{"formula": "hexagonal ordered Cd0.5Zn0.5S", "sg": "P-6m2, #187", "xc": "DFT-LDA", "calculated lowest direct band-gap energy E_dir [eV]": 0.789}
{"formula": "trigonal Al2YLaO6", "sg": "P-3m1, #164", "xc": "GGA-PBE", "formation enthalpy [eV atom⁻¹]": -3.16}
{"formula": "monoclinic ordered Sn0.25Ge0.25Si0.5O2", "sg": "Pm, #6", "xc": "r2SCAN+D3(BJ)-ATM", "hole eff. mass (directional harmonic avg.) [mₑ]": 1.383}
{"formula": "orthorhombic IrMnSi", "sg": "Pnma, #62", "case": "keeping the MnCoSi lattice", "xc": "GGA-PBE", "DOS near EF (about ±0.4 eV) [states/eV per atom]": 0.623, "spin polarization around the Fermi energy [%]": -12.76, "maximum local spin moment [μ_B]": 2.722}
{"formula": "tetragonal GaIn2P3", "sg": "I-4m2, #119", "case": "-1% (110) biaxial strain", "xc": "HSE06@PBE", "calculated band gap [eV]": 1.62}
{"formula": "A15 IrV3", "experiment": "volume = 13.70 Å³/atom (diffraction)", "xc": "GGA-PBE", "atomic volume [Å³/atom]": 13.7}
{"formula": "rhombohedral aluminum", "sg": "R-3m, #166", "xc": "AM05", "DOS near EF (about ±0.4 eV) [states/eV per atom]": 0.241}
{"formula": "tetragonal In2CaTe4", "sg": "I-4, #82", "xc": "SevenNet-l3i5+D3(BJ) (machine-learned potential)", "atomic volume [Å³/atom]": 34.3}
{"formula": "Cs2PbSnCl6", "sg": "P4/mmm", "case": "+1.5% shear strain between [110] and [001]", "xc": "PET-OMat-S (machine-learned potential)", "strain energy [meV per atom]": 0.137, "shear stress σs [GPa]": 0.080}
{"formula": "HfZrO4", "sg": "P-4m2", "case": "+2% uniaxial strain along [100], other dimensions held", "xc": "GGA-PBE", "remark": "doubtful", "hole eff. mass (directional harmonic avg.) [mₑ]": 1.614}
{"formula": "LaYOsMg", "sg": "F-43m", "xc": "GGA-PBEsol", "formation enthalpy [eV atom⁻¹]": -0.01}
{"formula": "BaNi2AsSb", "sg": "I4mm", "case": "+4.5% uniaxial strain along [001], other dimensions held", "xc": "r²SCAN", "DOS near EF (about ±0.2 eV) [states/eV per atom]": 0.684}
{"formula": "monoclinic PtCrO2", "sg": "C2/m, #12", "case": "-2% (010) biaxial strain", "xc": "CHGNet 0.3.0 (machine-learned potential)", "atomic volume [Å³/atom]": 11.7}
{"formula": "hexagonal CuAgEu2P2", "sg": "P-6m2, #187", "xc": "MACE-MPA-0 (machine-learned potential)", "GH [GPa]": 34.12, "polycrystalline Young's modulus (Hill) [GPa]": 87.39, "c11 [GPa]": 132.5, "c12 [GPa]": 59.85, "c13 [GPa]": 36.82, "c33 [GPa]": 87.01}
{"formula": "CdTe", "sg": "Fm-3m", "case": "on the lattice of YbTe", "experiment": "unstrained CdTe (F-43m): highest zone-centre phonon = 141 cm⁻¹ (Raman scattering)", "xc": "PET-OMat-S (machine-learned potential)", "remark": "without LO-TO splitting", "highest-frequency Γ mode without LO–TO splitting [1/cm]": 82}
{"formula": "monoclinic HfSi2O6", "sg": "C2, #5", "xc": "HSE", "calculated band gap [eV]": 6.83}